Computed values

Crystal & Space group & Case & Functional & Remark & Result & observed \\
\hline
gray As & R-3m & +2% uniaxial strain along [1-100] & r2SCAN+D3(BJ) & - & average volume per atom 21.7 Å^3/atom & unstrained As (R-3m): volume = 21.30 Å³/atom (4 K, diffraction) \\
TiW$_2$Mo$_4$Al intermetallic & R3m & under uniaxial strain of +2% in the [0001] direction & EAM (force field) & - & E$_{strained}$ − E$_{unstrained}$ 4.894 meV/atom; uniaxial stress (+ tensile, − compressive) 4.760 GPa & - \\
C9H8BrNS & P-1 & at 0.5 GPa & r2SCAN+D3(BJ) & doubtful: the cells may differ in a second way, such as a distortion that only some of them made, so their differences needn't come from the stated change & orientationally averaged effective hole mass (harmonic average) 3.181 m_0 & - \\
Ru$_2$Ir$_9$Co intermetallic & P4/mmm & under biaxial strain of +2.4% in the (001) plane, other dimensions fixed & PBEsol & doubtful & largest on-site spin moment 0.890 μB & - \\
Ba2CdSeO6 & Fm-3m & - & HSE06 & - & computed direct band gap 1.770 eV & - \\
Mn2N & P-31m & spins parallel & PBEsol & - & largest on-site spin moment 1.601 μB; density of electronic states g(E) within roughly 0.2 eV on either side of the Fermi level 0.919 states/eV per atom; spin polarization around the Fermi energy 4.20 % & Mn2N (orthorhombic, Pbcn): ordered moment = 1.6 μB (for Mn, 120 K) \\
Cd$_3$Dy intermetallic & I4/mmm & - & r2SCAN & doubtful: the cells may differ in a second way, such as a distortion that only some of them made, so their differences needn't come from the stated change & largest on-site spin moment 4.599 μB & - \\
MgSc2Se2S2 & C2 & - & HSE06 & - & computed bandgap 3.25 eV & - \\
Nb$_6$AlPb intermetallic & Pm$\bar{3}$ & - & r2SCAN & - & D$_{calc}$ 8.997 g cm⁻³; ⟨d$_{NN}$⟩ 2.627 Å; lattice parameter along the a axis 5.267 Å; average Pb-site bond length (12 nearest neighbors) 2.970 Å & - \\
ordered CdSe$_{0.5}$Te$_{0.5}$ & P$\bar{4}$m2 & under uniaxial strain of +3% in the [100] direction & r2SCAN+SOC & - & CBM effective mass 0.08 m_0 & - \\
LuNi$_4$Ga$_2$Al intermetallic & R$\bar{3}$m & - & r2SCAN & - & lattice parameter along the a axis 4.036 Å; length of lattice vector c 23.32 Å; D$_{calc}$ 8.722 g cm⁻³; ⟨d$_{NN}$⟩ 2.425 Å; distance from gallium to the closest atom in its first coordination shell 2.380 Å; longest Ga bond length in the first coordination shell 3.124 Å & - \\
Cu2ZnSnSe4 & I-42m & +2.25% shear strain between [110] and [001] & PET-OMat-S (machine-learned potential) & - & E$_{strained}$ − E$_{unstrained}$ 1.280 meV/atom; tangential stress 0.754 GPa & - \\
HfScCu$_2$Si$_2$ (hafnium scandium copper silicide) & P2$_1$/m & - & r2SCAN & - & average volume per atom 15.3 Å^3/atom & - \\
TiNbNi2Zn2 & P-3m1 & +1.5% biaxial strain in the (0001) plane, other dimensions held & SevenNet-l3i5 (machine-learned potential) & - & E$_{strained}$ − E$_{unstrained}$ 7.053 meV/atom; average in-plane stress (tensile positive) 5.245 GPa & - \\
CoN & F-43m & -2% biaxial strain in the (110) plane & PBEsol & - & average volume per atom 9.2 Å^3/atom & - \\
HgAl$_2$Te$_4$ (mercury aluminum telluride) & P$\bar{4}$2m & - & r2SCAN & - & average volume per atom 32.8 Å^3/atom & - \\
TiTa$_2$SiC$_4$ & P3m1 & - & PET-MAD-S 1.6 (machine-learned potential) & - & average volume per atom 12.9 Å^3/atom & - \\
Zn$_2$Au$_3$AgMg$_2$Ba$_2$ & C2 & - & r2SCAN & - & density of electronic states g(E) within roughly 0.2 eV on either side of the Fermi level 0.423 states/eV per atom & - \\
TaWN$_2$ (tantalum tungsten nitride) & P$\bar{6}$m2 & -3.6% isotropic strain within the (0001) plane & optB88-vdW & - & average volume per atom 10.2 Å^3/atom & - \\
ordered YAuSi$_{0.25}$Ge$_{0.75}$ & Cm & +2.4% isotropic strain within the (010) plane & optB88-vdW & - & density of electronic states g(E) within roughly 0.4 eV on either side of the Fermi level 0.417 states/eV per atom & - \\
VKHFI$_2$ & Pmmm & - & PBEsol & - & density of electronic states g(E) within roughly 0.2 eV on either side of the Fermi level 0.556 states/eV per atom; spin polarization around the Fermi energy 100 %; largest on-site spin moment 1.860 μB & - \\
C$_2$As$_2$F$_{12}$N$_2$Te$_4$ & P2$_1$/c & at p = 2 GPa & PET-OMat-S+D3(BJ) (machine-learned potential) & - & average volume per atom 16.7 Å^3/atom & - \\
CsSnS$_3$ (cesium tin sulfide) & P$\bar{1}$ & - & PBEsol & - & average volume per atom 31.1 Å^3/atom & - \\
La3TaSe7 & Cmcm & - & SevenNet-l3i5 (machine-learned potential) & - & bulk modulus B$_0$ 39 GPa & - \\
Mn$_2$AlSi (manganese aluminum silicide) & I4/mmm & ↑↓↑↓ spin stacking of (110) planes & PBEsol & - & computed bandgap 0.00 eV & - \\
ordered Sn$_{1.25}$Si$_{0.75}$Pb & P3m1 & at p = 1 GPa & HSE06 & - & computed bandgap 0.00 eV & - \\
Cs$_4$WO$_5$ (cesium tungsten oxide) & I4 & - & MGGAC & - & CBM effective mass 0.61 m_0 & - \\
GaAl$_2$Zn$_3$Au$_3$Ti$_3$ & P$\bar{1}$ & P$\bar{1}$ atomic arrangement with 44% mixed pairs & HSE06 & - & density of electronic states g(E) within roughly 0.4 eV on either side of the Fermi level 0.441 states/eV per atom & - \\
Nb6AgHg3 & Amm2 & - & HSE06 & - & computed bandgap 0.00 eV & - \\
RuCoIr$_6$ intermetallic & P4/mmm & - & r2SCAN & - & lattice parameter along the a axis 3.802 Å; length of lattice vector c 7.605 Å; D$_{calc}$ 19.84 g cm⁻³; ⟨d$_{NN}$⟩ 2.680 Å; distance from cobalt to the closest atom in its first coordination shell 2.677 Å; longest Co bond length in the first coordination shell 2.688 Å & - \\
chalcopyrite silver thiogallate & - & +1.6% isotropic strain within the (110) plane & PET-OMat-S (machine-learned potential) & - & average volume per atom 22.5 Å^3/atom & unstrained AgGaS2 (I-42d): volume = 21.30 Å³/atom (diffraction) \\
Rb$_2$InBiCl$_6$ (rubidium indium bismuth chloride) & R3 & - & LDA & - & computed bandgap 2.17 eV & - \\